Calculations on orthorhombic MoTi2Si6 [C222] with PBE yield an a-axis length of 4.710 Å, a cell length b of 8.166 Å and a c of 6.515 Å.
With r2SCAN, we obtain for antifluorite Li2S a volume per atom of 15.3 Å³/atom. When Li2S (Fm-3m) is measured, the volume is 15.62 Å³/atom (diffraction).
With rigid-ion Morse (force field), we obtain for monoclinic TiSiO4 [P2] a volume per atom of 15.5 Å³/atom.
Calculations on orthorhombic ordered GaP0.25Sb0.75 [Amm2] with PBEsol yield a heat of formation of -0.13 eV/atom.
With optB88-vdW, we obtain for a sheet of 1T-HfS2 (2 layers) a calculated band-gap energy of 1.33 eV. Experiment gives HfS2 (P-3m1) a band gap of 1.96 eV (n-type).
With PBEsol, we obtain for monoclinic AlGa3In2P6 [Cm] an a-axis length of 20.49 Å, a cell length b of 3.938 Å, a c of 6.493 Å and a β (conventional cell) of 90.03 degrees.
Calculations on orthorhombic Ni3CoFe4 [Cmmm] with EAM (force field) yield an incompressibility of 140 GPa.
Calculations on a sheet of 1T-CrTe2 [P-3m1] (2 layers) with rVV10 yield a DOS near EF (about ±0.2 eV) of 0.632 states/eV per atom, a spin polarisation near the Fermi level of 47.80 % and a largest atomic spin magnetic moment of 2.675 μB.